Task: estimate the DFT (PBE) result for the (101̄0) facet of barium strontium oxide BaSr₂O₃ in P3̄m1 (t_film = 12.8 Å).
Answer: electron affinity 1.96 eV

Task: estimate the DFT-LDA result for the (110) facet of B2 nickel monoaluminide (t_film = 8.2 Å).
Answer: work function 4.82 eV
Experiment gives the (110) surface of NiAl (Pm-3m) a work function of 4.81 eV (CsCl structure (B2), (110) face, photoemission low-energy cutoff).

Task: estimate the DFT (PBEsol) result for a neutral Ta vacancy (V_{Ta}) (site 3 of 3) in tantalum niobium nitride Ta₂NbN₃ in Pmm2 (calculated in a cell of 24 atoms).
Answer: density of states within about 0.4 eV of the Fermi level 0.263 states/eV per atom

Task: estimate the PET-OMat-S (machine-learned potential) result for the (100) facet of ordered In₀.₅Ga₀.₅As in Pmn2₁ (t_film = 8.3 Å).
Answer: surface energy 0.47 J/m2

Q: What does DFT (PBEsol) give for ordered Ga₀.₅Al₀.₅P in P3m1?
A: The volume is 20.3 Å³/atom.

Task: estimate the DFT (PBE) result for S incorporated on the P sublattice (S_{P}) in a sheet of Zn₂PI (1-in-9 replacement).
Answer: lattice constant a 4.084 Å, height between the outermost atoms 4.351 Å, mean distance from the doped site to its 4 nearest neighbours 2.448 Å and change in area per atom -0.361 %

Task: estimate the DFT (PBEsol) result for ordered Mg₀.₇₅Cd₀.₂₅F₂ in Pmmm.
Answer: lattice constant a 3.150 Å, lattice constant b 6.785 Å and lattice constant c 6.810 Å

Task: estimate the DFT (PBEsol) result for the (110) facet of zinc-blende aluminum phosphide in F4̄3m (t_film = 7.7 Å).
Answer: electron affinity 4.48 eV